DFT results

## InSiS$_3$ [P$\bar{3}$1m]
vdW-DF3-opt2 results
elastic constant C33: 37.45 GPa
elastic constant C44: 8.03 GPa
Poisson's ratio (Hill average): 0.268

## BeMgSi2P4 [I-4]
DFT (PBEsol) results
calculated band gap: 1.1 eV

## AgAlS$_2$ [Pna2$_1$]
DFT (PBEsol) results
highest zone-centre vibration of the computed cell: 451.7 cm⁻¹

## HfTaMo$_2$C$_4$ [Cmmm]
hybrid DFT (HSE06) results
calculated band gap: 0.0 eV

## Hf$_4$InSnN$_2$ [P$\bar{6}$m2]
DFT-LDA results
density of states within about 0.2 eV of the Fermi level: 0.353 states/eV per atom

## LaInC [P4/nmm]
hybrid DFT (HSE06) results
energy of formation: 0.4 eV/atom

## CaZnSn [C2/m]
DFT-LDA results
density of states within about 0.2 eV of the Fermi level: 0.376 states/eV per atom

## Mo$_3$AlGa$_2$Sb$_3$ [Fmm2], -0.8% biaxial strain parallel to (100)
optB86b-vdW results
density of states within about 0.2 eV of the Fermi level: 0.144 states/eV per atom

## AuCu$_5$ [P$\bar{6}$2m]
r2SCAN+SOC results
volume: 13 Å³/atom

## BaFeO3 [Pm-3m], -0.75% biaxial strain in the (001) plane
PET-OMat-S (machine-learned potential) results
volume: 13 Å³/atom
experiment: unstrained BaFeO3 (R3m): volume 13.08 Å³/atom (293 K, diffraction)

## HgZn$_5$S$_4$Te$_2$ [Cm]
DFT (PBEsol) results
lowest optical phonon at the zone centre (negative if imaginary): 34.22 cm⁻¹

## Ra4TeSeF4 [Cmmm]
DFT (r2SCAN) results
remark: doubtful
mean electron mass: 0.26 m_e